Simulation summary

According to PET-OMat-S (machine-learned potential), Ba2InTaO6 in P4/mmm (remark: without LO-TO splitting) has a highest optical phonon frequency at Γ of 722 cm-1.
According to PET-OMAD-S (machine-learned potential), CuAu-ordered GaP0.5As0.5 in P-4m2, #115 has a volume of 21.4 A^3/atom.
According to DFT-PBE, Pd3Cd3Bi2 in Pm, #6 has a volume of 21.9 A^3/atom.
At the SevenNet-0 (machine-learned potential) level, CoCu3Al5 in P2/m (at 6 GPa) shows a volume of 14.7 A^3/atom.
According to PET-OMAD-S (machine-learned potential), ZrNbCN in P4mm, #99 (+3% biaxial strain in the (001) plane) has an elastic strain energy of 35.41 meV per atom and a mean in-plane normal stress in the tension-positive convention of 15.34 GPa.
At the DFT-PBEsol level, ordered Sc0.875Al0.125N in C2/m, #12 shows a volume of 10.9 A^3/atom.
At the optB86b-vdW level, cubic antiperovskite Ca3SnO (+1.5% biaxial strain in the (001) plane) shows a lowest optical-branch frequency at the BZ center (negative for an imaginary mode) of 109.4 cm-1.
According to MACE-MPA-0 (machine-learned potential), TiO2(B) in C2/m, #12 (+2.4% biaxial strain in the (010) plane) has an elastic strain energy of 10.45 meV per atom and a mean in-plane normal stress in the tension-positive convention of 5.405 GPa.
At the WC level, Ru2PtAgAl in I4mm (+4.5% uniaxial strain along [110]) shows a volume of 14.7 A^3/atom.
According to r2SCAN+D3(BJ), AlB3As4 in Imm2, #44 (at 4.5 GPa) has a volume of 15.1 A^3/atom.
According to rVV10, brucite (H2MgO2) has a crystallographic density Dx of 2.366 g/cc, a mean NN distance of 1.199 Å, a unit-cell parameter a of 3.178 Å, a lattice constant c of 4.680 Å and an average Mg-site bond length (6 nearest neighbors) of 2.110 Å. As measured, it has a density of 2.39 g/cm³ (brucite, given as specific gravity) and a = 3.14 Å (brucite).
At the DFT (r2SCAN) level, Ba3ZrTi2O9 in Amm2, #38 (+2% biaxial strain in the (001) plane) shows a unit-cell parameter a of 4.162 Å, a b-axis length of 5.863 Å, a lattice constant c of 17.09 Å, a crystallographic density Dx of 5.918 g/cc, a mean NN distance of 2.141 Å and a smallest first-neighbour distance of titanium of 1.881 Å.
At the DFT (LDA) level, Hf2CB in R-3m, #166 (on the lattice of Hf2CN) shows a DOS near EF (about ±0.2 eV) of 0.373 states/eV per atom and an average band velocity magnitude at EF of 6.332 10⁵ m/s.
According to DFT (r2SCAN), YScIn2N4 in Cm, #8 (+1.5% shear strain between [001] and [010]) (remark: doubtful) has a hole effective mass (harmonic mean over directions) of 0.574 m_0.
According to DFT (LDA), PtNi2 in I4/mmm, #139 (on the lattice of PtCu2) has a DOS near EF (about ±0.2 eV) of 1.788 states/eV per atom, an average band velocity magnitude at EF of 2.468 10⁵ m/s, a DOS spin polarization near EF of -66.60 % and a largest local magnetic moment (spin contribution) of 0.737 μ_B.
At the DFT-PBE level, PbZnSSe in P3m1, #156 shows a hole effective mass (harmonic mean over directions) of 0.615 m_0.
According to PET-OMat-S+D3(BJ) (machine-learned potential), ordered In0.75Ga0.25Se in P3m1, #156 (-3% biaxial strain in the (0001) plane, other dimensions held) (remark: without LO-TO splitting) has a highest optical phonon frequency at Γ of 269 cm-1.
At the TPSS level, rock-salt ZnSe shows a computed energy band gap of 0.00 eV. Measurements on ZnSe (phase not stated) find a band gap of 2.8 eV (77 K).
At the DFT-PBEsol level, CoAl in P213, #198 (+0.5% uniaxial strain along [001]) shows a crystallographic density Dx of 6.065 g/cc, a mean NN distance of 2.362 Å, a smallest first-neighbour distance of aluminum of 2.362 Å, a d_max from Al to its first coordination shell of 2.822 Å and a mean ε_trans of -0.130 %. Experimentally, unstrained CoAl (Pm-3m) has a density of 6.1 g/cm³.
According to PBEsol+D3(BJ), ordered HgTe0.25Se0.75 in P-43m, #215 has an enthalpy of formation of -0.13 eV/atom.
At the DFT-PBEsol level, Fe2CoNi in P4/mmm (-0.75% uniaxial strain along [100]) shows a net spin moment of 1.78 μB/atom.
According to PBE+D3(BJ), ZrCl3 in P63/mcm, #193 has a unit-cell parameter a of 6.331 Å, a lattice constant c of 6.007 Å, a crystallographic density Dx of 3.146 g/cc, a mean NN distance of 2.544 Å, a smallest first-neighbour distance of chlorine of 2.544 Å and a d_max from Cl to its first coordination shell of 2.544 Å. Experimentally, it has a = 6.38 Å (β-TiCl3 type, X-ray diffraction). Experimentally, ZrCl3 (phase not stated) has a density of 3.05 g/cm³.
At the DFT (r2SCAN) level, CsFeS2 in Immm (+1% uniaxial strain along [010]) shows a unit-cell parameter a of 5.459 Å, a b-axis length of 7.271 Å, a lattice constant c of 12.03 Å, a crystallographic density Dx of 3.518 g/cc, a mean NN distance of 2.549 Å and a smallest first-neighbour distance of sulfur of 2.229 Å. Experiment gives CsFeS2 (Immm) a = 5.42, b = 7.13, c = 11.92 Å (diffraction, on the paper's own axes). Experiment gives unstrained CsFeS2 (Immm) a density of 3.64 g/cm³ (X-ray density, X-ray diffraction).
According to PET-OMat-S (machine-learned potential), Sc2InBi3 in P-6m2, #187 has a bulk modulus B of 43 GPa.
At the r2SCAN+D3(BJ) level, InGa2Al3P6 in P31m, #157 shows a bulk modulus B of 88 GPa.
According to HSE06@PBE, ordered Sn0.75Ge0.25O2 in P2/m, #10 has a computed smallest direct gap of 2.299 eV.
According to EAM (force field), TiTaW2 in P4/mmm, #123 has a volume of 16.7 A^3/atom.
According to PET-OMat-S (machine-learned potential), DyCo2SnGe in I4mm, #107 has a C44 of 61.23 GPa.
According to DFT-PBEsol, TiVCSi in R3m, #160 has a volume of 12.0 A^3/atom.
According to GW (G₀W₀@PBE), ordered Sc0.5Al0.5N in P4/mmm, #123 (+3% biaxial strain in the (100) plane) has a computed smallest direct gap of 1.625 eV.
According to MACE-MPA-0+D3(BJ) (machine-learned potential), PI3 in R-3, #148 (-1.5% uniaxial strain along [1-100], other dimensions held) (remark: doubtful: it relaxed to a cell whose proportions differ from the given one's by over 8%) has an elastic strain energy of 1.105 meV per atom and a uniaxial stress σ (positive in tension) of -0.739 GPa.
According to DFT (LDA), LaAgTi2O6 in P4/mmm, #123 has an enthalpy of formation of -3.04 eV/atom.